Calculated properties

formula; symmetry; system; theory; remark; result; lab value
SrAsBr; P4/nmm; -; r2SCAN+rVV10; -; atomic volume 26 Å^3/atom; -
Sc₃Rh₄Al; P4/mmm; spin-orbit: if heavy; phonons alone in r2SCAN, at 300 K; -; "resistivity due to electron-phonon scattering at room temperature 9.21 uOhm cm; r2SCAN electron mean free path at room temperature, including any spin-orbit correction 28.9 nm"; -
Sc5C; R-3m; -; r²SCAN; -; formation energy from the elements -0.3 eV per atom; -
Ge2Te3; C2/c; temperature: 300; Boltzmann equation in r2SCAN+rVV10; relaxed again to a volume 9% smaller than its try's; "average κL at room temperature (BTE, r2SCAN) 0.57 W/m·K; κ_lat along the lowest-conductivity axis (T = 300 K, r²SCAN) 0.39 W/m·K; lattice thermal conductivity anisotropy κ_max/κ_min at room temperature (r2SCAN) 1.8; r2SCAN average phonon linewidth-to-frequency ratio at room temperature 2.1 %; Wigner coherence term as a fraction of the total lattice thermal conductivity at room temperature (r2SCAN, Boltzmann transport) 12.61 %"; -
Ti₄CN₃; R3̄m; -; r²SCAN; -; "D_calc 5.29 g/cc; E_hull (compound itself excluded from the hull) 11 meV per atom; cohesive energy of the solid 6.80 eV per atom; N(EF) 0.35 per eV per atom"; -
Zn₃In₂Te₆; C2; temperature: 900, bands: hse06, carriers: holes, doping: 19; AMSET without the carriers' screening of phonons (r2SCAN's bands fitted to HSE06's, with spin-orbit coupling); -; "hole mobility at 900 K (AMSET) 17 cm2/V·s; hole mobility μh at 900 K along the second-highest-mobility axis (AMSET) 17 cm2/V·s; Fröhlich scattering fraction for holes in the impurity-free crystal at 900 K 91 %; intrinsic hole–polar-phonon scattering rate at 900 K 148.5 per ps; hole drift mobility μ computed using AMSET at a carrier density of 10¹⁹ cm⁻³ and 900 K 15 cm2/V·s; p-type conductivity at p = 10¹⁹ cm⁻³ and 900 K (AMSET) 24 S/cm"; -
(310)-oriented In₃AlBi₄ surface; P4̄3m; -; r2SCAN+rVV10; perhaps lowered by a distortion; surface energy γ 0.5 J m-2; -
ZrMoN₂; P6₃/mmc; -; r²SCAN; -; net magnetization 0.0 μ_B/atom; -
AgCd₂AlS₄; I4̄2m; -; r²SCAN; -; "largest principal value of the r2SCAN BTE lattice thermal conductivity tensor at room temperature 2.15 W/m·K; isotope-pure κph at room temperature, averaged over directions (BTE, r2SCAN) 2.14 W/m·K; four-phonon (4ph) share of scattering among the phonons responsible for heat transport at room temperature from the Peierls–Boltzmann equation in r2SCAN 29.5 %; mean free path above which phonons carry half of the heat at room temperature (Boltzmann transport, r²SCAN) 75.6 nm; κL along a at room temperature (BTE, r2SCAN) 2.15 W/m·K; lattice thermal conductivity along the b axis at room temperature (BTE, r2SCAN) 2.15 W/m·K"; -
SrZnO₂ (strontium zinc oxide); Pnma; -; r²SCAN; -; "κL along a at room temperature (BTE, r2SCAN) 5.28 W/m·K; lattice thermal conductivity along the b axis at room temperature (BTE, r2SCAN) 6.47 W/m·K; lattice thermal conductivity along the c axis at room temperature (BTE, r2SCAN) 3.90 W/m·K; mean free path above which phonons carry half of the heat at room temperature (Boltzmann transport, r²SCAN) 24.9 nm; isotope-pure κph at room temperature, averaged over directions (BTE, r2SCAN) 5.27 W/m·K; four-phonon (4ph) share of scattering among the phonons responsible for heat transport at room temperature from the Peierls–Boltzmann equation in r2SCAN 5.8 %"; -
CaCN₂ (calcium cyanamide); R3̄m; -; r²SCAN; -; "D_calc 2.30 g/cc; E_hull (compound itself excluded from the hull) -453 meV per atom; cohesive energy of the solid 5.84 eV per atom"; density = 2.29 g/cm³ (given as specific gravity)
Cu2ZnGeSe2S2; Pmn21; -; HSE; -; "calculated Eg (direct) 1.48 eV; calculated fundamental gap including spin–orbit effects 1.47 eV"; Cu2ZnGeSe2S2 (alloy, I-4): band gap = 1.69 eV (film, external quantum efficiency edge)